Computed values

PbF4 (space group I4/mmm) (at 4 GPa) was studied in PBEsol+D3(BJ), where its cell volume per atom equals 12.9 Å^3/atom. When PbF4 (I4/mmm) at ambient pressure is measured, the volume is 14.48 Å³/atom (diffraction).
Within PBE, VN (space group P63/mmc) is found to have a ΔE_f of -1.08 eV atom⁻¹. Experimentally, VN (fcc, Fm-3m) has a formation enthalpy of -217.1 kJ/mol.
Rh3Co3Al2 (space group P-6m2) was studied in r2SCAN, where its D(E) averaged from about 0.2 eV below to about 0.2 eV above E_F equals 0.645 states/eV per atom, its spin polarization P close to the Fermi level equals -46.69 % and its largest local spin magnetic moment μ_spin equals 1.987 Bohr magnetons.
Within PET-OMAD-S (machine-learned potential), MoRu11 (space group R32) is found to have a Voigt–Reuss–Hill shear modulus of 177.0 GPa, a Hill Young's modulus E_H of 448.3 GPa, an elastic stiffness coefficient c11 of 555.1 GPa, an elastic stiffness coefficient c12 of 194.0 GPa, an elastic stiffness coefficient c13 of 193.7 GPa and an elastic stiffness coefficient c33 of 609.3 GPa.
YScAlN3 (space group Imm2) (+2.4% uniaxial strain along [001]) was studied in PBEsol, where its cell volume per atom equals 11.6 Å^3/atom.
Within revPBE, CuAu-ordered CuInTe2 (space group P-4m2) is found to have a ΔE_f of -0.30 eV atom⁻¹. Measurements on CuInTe2 (I-42d) find a formation enthalpy of -107.1 kJ/mol.
Within PET-OMat-S (machine-learned potential), Li2Pt7Pd7 (space group Cm) is found to have a Voigt–Reuss–Hill shear modulus of 58.20 GPa, a Hill Young's modulus E_H of 156.8 GPa, a Hill-averaged Poisson ratio of 0.347, an aggregate compressional wave velocity V_P of 4.116 km s⁻¹, a S-wave velocity of the polycrystalline material of 1.990 km s⁻¹ and a θ_D^el of 270.0 K.
SrMg2Sb2 (space group P-3m1) was studied in PBE+D3(BJ), where its hole conductivity effective mass (directional harmonic mean) equals 0.220 m0.
NaLuTi2O6 (space group Amm2) was studied in PBE (remark: doubtful), where its effective mass of electrons equals 1.90 m0.
W3MoO12 (space group P4/mmm) was studied in SevenNet-0 (machine-learned potential), where its cell volume per atom equals 14.4 Å^3/atom.
Li2Fe2PAs (space group P4mm) (-1.5% uniaxial strain along [001]) was studied in PBEsol, where its cell volume per atom equals 13.5 Å^3/atom.
Sb4Se3Te3 (space group Pmn21) (-0.5% biaxial strain in the (010) plane) was studied in PBE+D3(BJ), where its cell volume per atom equals 28.7 Å^3/atom.
Within SCAN, Sr2ZrMnO6 (space group P4/mmm) (remark: not the ground state) is found to have a calculated band gap of 0.00 eV.
InGaAl2O6 (space group R3) (+1.5% biaxial strain in the (0001) plane, other dimensions held) was studied in PBEsol, where its hole conductivity effective mass (directional harmonic mean) equals 2.540 m0, its total energy per atom referenced to zero strain equals 6.739 meV atom⁻¹ and its average in-plane stress (tensile positive) equals 7.589 GPa.
Within PBEsol, TiCrSe2 (space group P-3m1) is found to have a D(E) averaged from about 0.2 eV below to about 0.2 eV above E_F of 0.638 states/eV per atom, a mean Fermi velocity ⟨v_F⟩ of 2.744 10⁵ m/s, a spin polarization P close to the Fermi level of -4.16 % and a largest local spin magnetic moment μ_spin of 3.521 Bohr magnetons.
Within HSE06, CaSnCl4 (space group P4/nmm) is found to have a calculated minimum direct band gap of 4.114 eV.